| Compound | Symmetry | Functional | Volume per atom [Å³ per atom] | observed |
|---|---|---|---|---|
| monoclinic Sr$_2$YFe$_2$GaO$_7$ | Cc, monoclinic | r²SCAN+U | 13.9 | - |
| monoclinic Ag$_2$TeS$_3$ | Cc, monoclinic | r²SCAN | 23.7 | volume = 22.90 Å³/atom (diffraction) |
| monoclinic C$_8$H$_5$ClN$_2$O$_2$ | P2$_1$/c, monoclinic | r²SCAN+rVV10 | 10.5 | - |
| AgNb2O6 | P21/c | r²SCAN | 12.4 | - |
| Nd2ZnMnO6 | C2/m | r²SCAN+U | 11.5 | - |
| FeCo7Ir2 | P-1 | r²SCAN | 11.9 | - |
| tetragonal calcium copper gold nitride Ca$_2$CuAuN | P4/mmm, tetragonal | r²SCAN | 18.3 | - |
| tetragonal strontium lanthanum indium oxide SrLa$_2$InO | P4/mmm, tetragonal | r²SCAN+rVV10 | 26.4 | - |
| monoclinic lanthanum silver nitride La$_4$Ag$_2$N | C2/m, monoclinic | r²SCAN | 27.1 | - |
| tetragonal intermetallic Ir$_2$InGa$_2$ | I4/mmm, tetragonal | r²SCAN | 16.6 | - |
| Na6Au7Cd16 | Fm-3m | r²SCAN | 21.9 | volume = 21.63 Å³/atom (293 K, diffraction) |
| tetragonal intermetallic Ti$_4$Ni$_{15}$Al | P4/mmm, tetragonal | r²SCAN | 11.3 | - |
| tetragonal scandium iridium aluminum silicide Sc$_2$Ir$_5$AlSi$_2$ | P4/mbm, tetragonal | r²SCAN | 15.1 | - |
| orthorhombic intermetallic Tb$_3$Pt$_2$Ga$_9$ | Immm, orthorhombic | r²SCAN | 18.3 | - |
| C12H5Cl2F4Hg2NO2 | P21 | r²SCAN+rVV10 | 12.9 | - |
| triclinic C$_{12}$H$_{16}$N$_6$O$_{10}$ | P-1, triclinic | r²SCAN+rVV10 | 8.3 | volume = 8.83 Å³/atom (293 K, diffraction) |